Computed values

Compound & Space group & System & experiment & Theory & Calculated band gap [eV] \\
\hline
ZrSiO$_{4}$ & C2, no. 5 & - & ZrSiO4 (I41/amd): band gap 7.1 eV (estimate from synchrotron-excited luminescence spectra) & HSE06@PBE & 6.4 \\
BaCaTiSnO$_{6}$ & I-4, no. 82 & with the lattice vectors of BaSrTiSnO$_{6}$ & - & r²SCAN+rVV10 & 3.3 \\
hexagonal-diamond Ge & P6$_{3}$/mmc, no. 194 & - & - & HSE06 & 0.4 \\
NaCuB$_{2}$Te$_{4}$ & I422, no. 97 & at 2 GPa & - & PBE & 0.0 \\